{"formula": "Ga₂AlAs₃", "sg": "P3m1", "case": "biaxially strained by +2.4% in the (0001) plane", "xc": "PBEsol", "atomic volume [Å³ per atom]": 24}
{"formula": "Ag₄In", "sg": "I4/m", "xc": "SG4", "calculated Eg [eV]": 0.0}
{"formula": "magnesium metavanadate", "sg": "C2/m", "xc": "MACE-MPA-0 (machine-learned potential)", "atomic volume [Å³ per atom]": 14, "observed": "volume = 11.28 Å³/atom (diffraction)"}
{"formula": "Ag₃Si₂", "sg": "R-3m", "xc": "PBEsol", "atomic volume [Å³ per atom]": 16}
{"formula": "Heusler ScCu₂In", "sg": "Fm-3m", "case": "biaxially strained by +1% in the (001) plane", "xc": "PBEsol", "softest optical mode frequency at q = 0 (negative if unstable) [cm-1]": 114.5}
{"formula": "CaGa₂SiN₄", "sg": "I-42m", "xc": "PBEsol", "bulk modulus [GPa]": 152}
{"formula": "LaPdSb", "sg": "F-43m", "xc": "SCAN+rVV10", "mh* (harmonic average over directions) [mₑ]": 0.167}
{"formula": "Ba₂IrO₄", "sg": "I4/mmm", "case": "biaxially strained by +0.5% in the (110) plane", "xc": "HSE06", "density of states N(E) averaged over approximately EF ± 0.2 eV [states/eV per atom]": 0.397, "strain energy [meV per atom]": 0.502, "average of the two in-plane principal stresses (tension taken as positive) [GPa]": 1.037}
{"formula": "Ca₂PdNiZn", "sg": "Imm2", "case": "under 20 GPa pressure", "xc": "r2SCAN", "longest Pd bond length in the first coordination shell [Å]": 2.818, "relative volume change [%]": -17.98}
{"formula": "Cd₅Al₃", "sg": "P4/mmm", "xc": "MS-B86bl", "density of states N(E) averaged over approximately EF ± 0.2 eV [states/eV per atom]": 0.330}
{"formula": "BaSrLa4Mg2O10", "sg": "I422", "xc": "r2SCAN", "ΔHf [eV per atom]": -3.3}
{"formula": "Ba₂MgB₂O₆", "sg": "R-3m", "xc": "r2SCAN", "lattice parameter along the a axis [Å]": 5.350, "unit-cell edge length c [Å]": 16.53, "volumetric mass density [g cm⁻³]": 5.064, "mean nearest-neighbour (NN) spacing [Å]": 1.700, "observed": "a = 5.343, c = 16.52 Å (X-ray diffraction)"}
{"formula": "wurtzite cadmium selenide", "sg": "P6₃mc", "case": "biaxially strained by +2% in the (10-10) plane", "xc": "HSE06", "calculated Eg (direct) [eV]": 1.372, "strain energy [meV per atom]": 5.181, "average of the two in-plane principal stresses (tension taken as positive) [GPa]": 1.429, "observed": "unstrained CdSe (P63mc): band gap = 1.74 eV (300 K)"}
{"formula": "CaInAsO", "sg": "P6₃mc", "xc": "HSE06", "calculated Eg [eV]": 1.6}
{"formula": "Mo2Ru4IrAl", "sg": "R-3m", "xc": "MACE-MPA-0 (machine-learned potential)", "ΔHf [eV per atom]": -0.1}
{"formula": "NbNi₂", "sg": "P6/mmm", "xc": "BEEF-vdW", "density of states N(E) averaged over approximately EF ± 0.2 eV [states/eV per atom]": 1.356, "average band velocity magnitude at EF [10⁵ m/s]": 3.164}
{"formula": "KHIBr", "sg": "P6₃mc", "xc": "rMGGAC", "mh* (harmonic average over directions) [mₑ]": 2.610}
{"formula": "Tl₂H₂I₃Br", "sg": "Fmm2", "case": "biaxially strained by -1% in the (001) plane", "xc": "HSE06", "calculated Eg (direct) [eV]": 2.829}
{"formula": "Ag₃Ge", "sg": "Pm-3m", "xc": "PET-OMAD-S (machine-learned potential)", "bulk modulus [GPa]": 99}
{"formula": "Ni₅AuSn₆", "sg": "R-3", "case": "biaxially strained by -0.75% in the (0001) plane", "xc": "SevenNet-l3i5 (machine-learned potential)", "remark": "without LO-TO splitting", "highest phonon wavenumber at q = 0 (without LO–TO splitting) [cm-1]": 234}
{"formula": "In₂Al₂N₃As", "sg": "Cmm2", "xc": "r2SCAN", "softest optical mode frequency at q = 0 (negative if unstable) [cm-1]": 90.20}
{"formula": "Mg₄SeO₃", "sg": "Pm-3m", "xc": "mTASK", "mh* (harmonic average over directions) [mₑ]": 0.765}
{"formula": "In2Ga3BP6", "sg": "Pmm2", "xc": "PET-MAD-S 1.6 (machine-learned potential)", "atomic volume [Å³ per atom]": 20}
{"formula": "BaPb₃Se₄", "sg": "Cmmm", "xc": "PET-OMAD-S (machine-learned potential)", "ΔHf [eV per atom]": -0.9}
{"formula": "Pt₂PdZn₄", "sg": "I4/mmm", "xc": "PBEsol", "atomic volume [Å³ per atom]": 15}
{"formula": "yttrium niobate", "sg": "Cmc2₁", "xc": "PBEsol", "atomic volume [Å³ per atom]": 13, "observed": "YNbO4 (C2/c): volume = 12.36 Å³/atom (diffraction)"}
{"formula": "Pt₅SnSi", "sg": "P4/mmm", "xc": "r2SCAN+SOC", "ΔHf [eV per atom]": -0.5}
{"formula": "InGaAl2P4", "sg": "I-4", "xc": "r2SCAN-L", "atomic volume [Å³ per atom]": 22}
{"formula": "RuIn₃", "sg": "P4₂/mnm", "case": "biaxially strained by +1% in the (110) plane", "xc": "PET-OMAD-S+D3(BJ) (machine-learned potential)", "strain energy [meV per atom]": 2.437, "average of the two in-plane principal stresses (tension taken as positive) [GPa]": 1.812}
{"formula": "Rb2LuGaCl6", "sg": "R-3", "xc": "r2SCAN", "remark": "doubtful: the cell is unstable against strain in DFT", "stiffness matrix element C11 [GPa]": 27.94, "stiffness matrix element C12 [GPa]": 23.67, "stiffness matrix element C13 [GPa]": 13.27, "stiffness matrix element C33 [GPa]": 19.98, "stiffness matrix element C44 [GPa]": -11.79}
{"formula": "Cd₃Zn₃S₅Te", "sg": "P3m1", "xc": "PBEsol", "ΔHf [eV per atom]": -0.6}
{"formula": "rubidium dibromoiodide", "sg": "R-3m", "xc": "WC", "calculated Eg (direct) [eV]": 2.106}